{"formula": "Al4P3As", "sg": "P-4m2", "case": "Ge substituting for Al (next to 2 As and 2 P), under +1.5% of biaxial strain in the (001) plane, 25% Ge", "xc": "DFT-PBE", "computed maximum gap around the Fermi energy [eV]": 0.924, "computed ε(lowest unoccupied) − ε(highest occupied) [eV]": 0.000}
{"formula": "Si", "case": "neutral oxygen at an interstitial site (O_i), 32-atom cell", "xc": "DFT-HSE06", "computed maximum gap around the Fermi energy [eV]": 1.169, "computed ε(lowest unoccupied) − ε(highest occupied) [eV]": 1.169, "measured": "undoped Si (cubic, Fd-3m): band gap = 1.12 eV (298 K)"}
{"formula": "ordered Mg0.75Zn0.25O", "sg": "Pm-3m, No. 221", "xc": "HSE06@PBE", "computed maximum gap around the Fermi energy [eV]": 4.267, "computed ε(lowest unoccupied) − ε(highest occupied) [eV]": 4.267}
{"formula": "ferroelectric LiNbO3", "xc": "DFT-PBEsol", "computed maximum gap around the Fermi energy [eV]": 3.497, "computed ε(lowest unoccupied) − ε(highest occupied) [eV]": 3.497, "measured": "band gap = 3.88 eV (UV absorption edge)"}
{"formula": "GeC", "sg": "P3m1, No. 156", "case": "neutral germanium monovacancy (V_Ge) (site 4 of 5), 30-atom cell", "xc": "DFT (LDA)", "computed maximum gap around the Fermi energy [eV]": 1.412, "computed ε(lowest unoccupied) − ε(highest occupied) [eV]": 0.000}
{"formula": "Mg4Zn3O7", "sg": "C2/m, No. 12", "xc": "HSE03", "computed maximum gap around the Fermi energy [eV]": 3.857, "computed ε(lowest unoccupied) − ε(highest occupied) [eV]": 3.857}
{"formula": "Mg2ZnO3", "sg": "P-6m2, No. 187", "case": "gallium atom occupying a zinc lattice site (Ga_Zn), 1 in 6", "xc": "DFT-PBE", "computed maximum gap around the Fermi energy [eV]": 1.669, "computed ε(lowest unoccupied) − ε(highest occupied) [eV]": 0.000}
{"formula": "ordered AlP0.375As0.625", "sg": "Cm, No. 8", "xc": "PBEsol0", "computed maximum gap around the Fermi energy [eV]": 2.731, "computed ε(lowest unoccupied) − ε(highest occupied) [eV]": 2.731}
{"formula": "ordered AlP0.75Sb0.25", "sg": "P1, No. 1", "case": "silicon atom occupying a phosphorus lattice site (Si_P) (site 2 of 3), 1 in 12", "xc": "DFT-PBEsol", "computed maximum gap around the Fermi energy [eV]": 0.403, "computed ε(lowest unoccupied) − ε(highest occupied) [eV]": 0.000}
{"formula": "ordered Hf0.25Ti0.75O2", "sg": "Immm, No. 71", "case": "neutral oxygen monovacancy (V_O) (site 1 of 3), 36-atom cell", "xc": "AM05", "computed maximum gap around the Fermi energy [eV]": 2.434, "computed ε(lowest unoccupied) − ε(highest occupied) [eV]": 0.000}
{"formula": "MgSc2S4", "sg": "I41/amd", "case": "In substituting for Sc, 1 in 8", "xc": "DFT-PBE", "computed maximum gap around the Fermi energy [eV]": 1.510, "computed ε(lowest unoccupied) − ε(highest occupied) [eV]": 1.510, "measured": "undoped MgSc2S4 (Fd-3m): band gap = 3.0 eV (powder, 300 K, optical)"}
{"formula": "MgZn5O6", "sg": "R3, No. 146", "case": "copper atom occupying a zinc lattice site (Cu_Zn) (site 3 of 3), 1 in 10", "xc": "DFT-HSE06", "remark": "doubtful", "computed maximum gap around the Fermi energy [eV]": 2.480}
{"formula": "reidite (ZrSiO4)", "case": "tantalum atom occupying a zirconium lattice site (Ta_Zr), 1 in 4", "xc": "DFT-PBEsol", "computed maximum gap around the Fermi energy [eV]": 3.354, "computed ε(lowest unoccupied) − ε(highest occupied) [eV]": 0.557, "measured": "undoped ZrSiO4 (phase not stated): band gap = 6.5 eV"}
{"formula": "antifluorite Na2O", "xc": "HSE06@PBE", "computed maximum gap around the Fermi energy [eV]": 3.580, "computed ε(lowest unoccupied) − ε(highest occupied) [eV]": 3.580}
{"formula": "ordered Hf0.5Zr0.5O2", "sg": "I4_1/a, No. 88", "case": "neutral oxygen monovacancy (V_O), 24-atom cell", "xc": "DFT-HSE06", "computed maximum gap around the Fermi energy [eV]": 3.215, "computed ε(lowest unoccupied) − ε(highest occupied) [eV]": 1.918}
{"formula": "LiMgH3", "sg": "R3c, No. 161", "case": "neutral lithium on the magnesium site (Li_Mg), 70-atom cell", "xc": "DFT-HSE06", "computed maximum gap around the Fermi energy [eV]": 4.600, "computed ε(lowest unoccupied) − ε(highest occupied) [eV]": 0.191, "net spin magnetisation per cell [μB]": 1, "largest local spin magnetic moment μ_spin [μB]": 0.051}
{"formula": "ordered Cd0.5Zn0.5S0.5Se0.5", "sg": "Pmc2_1, No. 26", "xc": "HSE06@PBE", "computed maximum gap around the Fermi energy [eV]": 1.989, "computed ε(lowest unoccupied) − ε(highest occupied) [eV]": 1.989, "measured": "Cd0.5Zn0.5S0.5Se0.5 (wurtzite, P63mc): band gap = 2.45 eV (film, 300 K, optical transmission)"}
{"formula": "Pb2ZrTiO6", "sg": "Amm2", "xc": "DFT-r2SCAN", "computed maximum gap around the Fermi energy [eV]": 2.683, "computed ε(lowest unoccupied) − ε(highest occupied) [eV]": 2.683}
{"formula": "anatase HfO2", "sg": "I41/amd", "case": "Nb substituting for Hf, under -0.5% of biaxial strain in the (001) plane, 1 in 10", "xc": "TPSS", "computed maximum gap around the Fermi energy [eV]": 3.745, "computed ε(lowest unoccupied) − ε(highest occupied) [eV]": 0.422, "measured": "undoped HfO2 (monoclinic, P21/c): band gap = 5.8 eV"}
{"formula": "Hf3ZrS8", "sg": "C2/m", "case": "neutral S vacancy (site 3 of 4), 24-atom cell", "xc": "DFT-HSE06", "remark": "doubtful: the moment doesn't fit the electron count, so bands are partly filled on this k-mesh", "computed maximum gap around the Fermi energy [eV]": 0.984, "computed ε(lowest unoccupied) − ε(highest occupied) [eV]": 0.000, "net spin magnetisation per cell [μB]": 0.500, "largest local spin magnetic moment μ_spin [μB]": 0.059}
{"formula": "ordered Ga0.25Al0.75N", "sg": "P3m1, No. 156", "case": "carbon atom occupying a nitrogen lattice site (C_N) (site 4 of 4), under +3% of biaxial strain in the (0001) plane, 25% C", "xc": "HSE06+D3(BJ)", "remark": "doubtful", "computed maximum gap around the Fermi energy [eV]": 2.073, "net spin magnetisation per cell [μB]": 0.121, "largest local spin magnetic moment μ_spin [μB]": 0.063, "measured": "Ga0.25Al0.75N (alloy, P63mc): band gap = 5.2 eV (film, doped, 295 K, photoluminescence)"}
{"formula": "CoC2N2S2", "sg": "C2/m", "case": "neutral C-on-Co antisite, 28-atom cell", "xc": "r²SCAN+rVV10", "remark": "doubtful", "computed maximum gap around the Fermi energy [eV]": 0.374, "computed ε(lowest unoccupied) − ε(highest occupied) [eV]": 0.374, "measured": "undoped CoC2N2S2 (C2/m): band gap = 3.2 eV (powder, diffuse reflectance)"}
{"formula": "Mg3Zn3S5Se", "sg": "P3m1, No. 156", "case": "neutral selenium monovacancy (V_Se), 48-atom cell", "xc": "DFT-PBE", "computed maximum gap around the Fermi energy [eV]": 1.569, "computed ε(lowest unoccupied) − ε(highest occupied) [eV]": 1.569}
{"formula": "GaS", "sg": "R-3m, No. 166", "case": "carbon atom occupying a gallium lattice site (C_Ga), 7.14% C", "xc": "DFT-HSE06", "computed maximum gap around the Fermi energy [eV]": 1.314, "computed ε(lowest unoccupied) − ε(highest occupied) [eV]": 0.581, "net spin magnetisation per cell [μB]": 1, "largest local spin magnetic moment μ_spin [μB]": 0.172, "measured": "GaS (3-layer polytype, R-3m): band gap = 2.55 eV (film, room-temperature photoluminescence)"}